Simulation summary

EAM (force field) gives NiPd3 (Pm-3m) (lattice fixed to that of Al3Ni) a B0 of 113 GPa.
DFT-r2SCAN gives W3Mo2 (C2/m) (under biaxial strain of +1.6% in the (001) plane) a volume per atom of 16.2 A^3/atom.
TPSS gives YNbSe4 (P-6m2) a density of states within about 0.2 eV of the Fermi energy of 1.127 states/eV per atom.
GLLB-SC predicts that Zn3STe2 (P3m1) has a computed energy gap of 1.01 eV.
SevenNet-l3i5 (machine-learned potential) gives Sr2HfZrO6 (Amm2) a formation energy per atom of -3.28 eV/atom.
DFT-PBEsol predicts that LiGe2N3 (Cmc21) has a CBM effective mass of 0.30 m0.
DFT-PBEsol predicts that GaAlSb2 (Pm) (+0.8% axial strain in the [010] direction) has a volume per atom of 29.1 A^3/atom.
WC predicts that Hf2Ti7 (Amm2) (+3% axial strain in the [100] direction) has a density of states within about 0.2 eV of the Fermi energy of 0.943 states/eV per atom.
DFT-r2SCAN predicts that TiSnS4 (P3m1) (remark: doubtful: it includes the strain energy of another functional's geometry) has a formation energy per atom of -1.00 eV/atom.
PET-MAD-S 1.6 (machine-learned potential) predicts that Ti3AlSi2 (P63/mmc) has a polycrystalline shear modulus in the Voigt-Reuss-Hill approximation of 38.70 GPa, a Young's modulus (Voigt–Reuss–Hill average) of 103.9 GPa, a single-crystal elastic constant C11 of 127.2 GPa, a single-crystal elastic constant C12 of 100.7 GPa, a single-crystal elastic constant C13 of 95.07 GPa and a single-crystal elastic constant C33 of 160.0 GPa.
MACE-MPA-0 (machine-learned potential) predicts that Ag3Bi2PS6 (P-3m1) has a formation energy per atom of -0.09 eV/atom.
PET-MAD-S 1.6 (machine-learned potential) predicts that ScGaN2 (R-3m) has a volume per atom of 10.3 A^3/atom.
PET-OMAD-S (machine-learned potential) gives RuPt2Ni (P4/mmm) (remark: without LO-TO splitting) a highest-frequency Γ mode without LO–TO splitting of 223 cm-1.
DFT-PBE gives PbRuO3 (Imma) a D_calc of 9.364 g/cm³, a mean distance to the closest neighbouring atom of 2.120 Å, a cell length a of 5.615 Å, a cell parameter along the b axis of 7.894 Å, a cell length c of 5.701 Å and an average Pb-site bond length (5 nearest neighbors) of 2.548 Å. In experiments on it, a = 5.57, b = 7.745, c = 5.662 Å (25 K, synchrotron X-ray and neutron powder diffraction, on the paper's own axes).
DFT-PBE gives W4AlN5 (I4/m) (pressure: 3 GPa) (remark: doubtful) a density of states within about 0.2 eV of the Fermi energy of 0.205 states/eV per atom.
MACE-MPA-0 (machine-learned potential) predicts that TaNbP2 (Cm) has a formation energy per atom of -0.93 eV/atom.